AlAuO2 [I41/a, No. 88] / hybrid DFT (HSE06) / theoretical VBM–CBM gap 1.28 eV
Tl3HgTeO5 [P-1] / DD-r²SCANH with spin-orbit coupling / theoretical VBM–CBM gap 2.15 eV
CoLi5Ni2Si4 [P-3m1, No. 164] / DFT (r2SCAN) / theoretical VBM–CBM gap 0.00 eV
CoPt2S4 [Fd-3m, No. 227] / DFT (r2SCAN) / theoretical VBM–CBM gap 0.00 eV
YUO4 [Fddd] / DFT (PBE) / theoretical VBM–CBM gap 0.14 eV
HgSc2Se4 [P-1, No. 2] / hybrid DFT (HSE06) / theoretical VBM–CBM gap 1.39 eV
alpha-strontium disilicide / hybrid DFT (HSE06) / theoretical VBM–CBM gap 0.00 eV [experiment: band gap 0.04 eV (SrSi2 type, thermal gap from carrier density at 180-300 K, Hall carrier density)]
BaLiSb [P63/mmc, No. 194] / hybrid DFT (HSE06) / theoretical VBM–CBM gap 1.28 eV
Cs2Ge3O9Sn [P63/m, No. 176] / DFT (r2SCAN) / theoretical VBM–CBM gap 3.59 eV
lutetium oxysulphide [Pnma, No. 62] / hybrid DFT (HSE06) / theoretical VBM–CBM gap 3.90 eV [experiment: Lu2O2S (P-3m1): band gap 4.48 eV (powder, diffuse reflectance)]
CaHfPt2Sb2 [P-4m2, No. 115] / hybrid DFT (HSE06) / theoretical VBM–CBM gap 0.92 eV
Ge4O16Rb4Si3 [R3m, No. 160] / DFT (r2SCAN) / theoretical VBM–CBM gap 4.03 eV
AuLa2NaO4 [C222, No. 21] / hybrid DFT (HSE06) / theoretical VBM–CBM gap 1.93 eV
O8Ta2ZnZr [P2, No. 3] / DFT (r2SCAN) / theoretical VBM–CBM gap 4.15 eV
Li2CoH7 [P42nm] / DFT (r2SCAN) / theoretical VBM–CBM gap 2.60 eV
Tl2CdSiSe4 [I-42m] / HSEsol / theoretical VBM–CBM gap 1.14 eV
BaO4SrTh [Pmc21, No. 26] / hybrid DFT (HSE06) / theoretical VBM–CBM gap 4.69 eV
AgS2Y [P212121, No. 19] / hybrid DFT (HSE06) / theoretical VBM–CBM gap 2.51 eV
BaBiF6 [R-3, No. 148] / hybrid DFT (HSE06) / theoretical VBM–CBM gap 1.38 eV
AlP5Si2 [P21, No. 4] / DFT (r2SCAN) / theoretical VBM–CBM gap 0.00 eV
LaCd3P3 [P63/mmc] / hybrid DFT (HSE06) / theoretical VBM–CBM gap 1.15 eV [experiment: band gap 0.73 eV (hexagonal ScAl3C3-type, powder, diffuse reflectance)]
PrRbTe4 [P4/nbm, No. 125] / hybrid DFT (HSE06) (remark: 4f levels left out) / theoretical VBM–CBM gap 0.83 eV
ClI5PtTl2 [P21, No. 4] / hybrid DFT (HSE06) / theoretical VBM–CBM gap 1.40 eV
CuGaTa [Cmcm, No. 63] / DFT (PBE) / theoretical VBM–CBM gap 0.00 eV
LiNbO3-type magnesium metatitanate [R3c, No. 161] / DFT (PBE) / theoretical VBM–CBM gap 3.46 eV [experiment: MgTiO3 (R-3): band gap 3.7 eV (298 K)]
B4CrNb [P6/mmm, No. 191], no spin / DFT (r2SCAN) / theoretical VBM–CBM gap 0.00 eV
AcNbO4 [I41/a, No. 88] / HSE06 with spin-orbit coupling / theoretical VBM–CBM gap 6.09 eV
CoF4Na [P21/c, No. 14] / r²SCAN+U / theoretical VBM–CBM gap 2.80 eV
HfTi2O6 [C2/m] / r²SCANh / theoretical VBM–CBM gap 4.40 eV
KTe2Ti [R3m, No. 160] / r²SCAN+rVV10 / theoretical VBM–CBM gap 0.23 eV
hexagonal trisodium phosphide / DD-RSH-CAM / theoretical VBM–CBM gap 1.42 eV
Na2GeO3 [Cmc21] / hybrid DFT (HSE06) / theoretical VBM–CBM gap 4.92 eV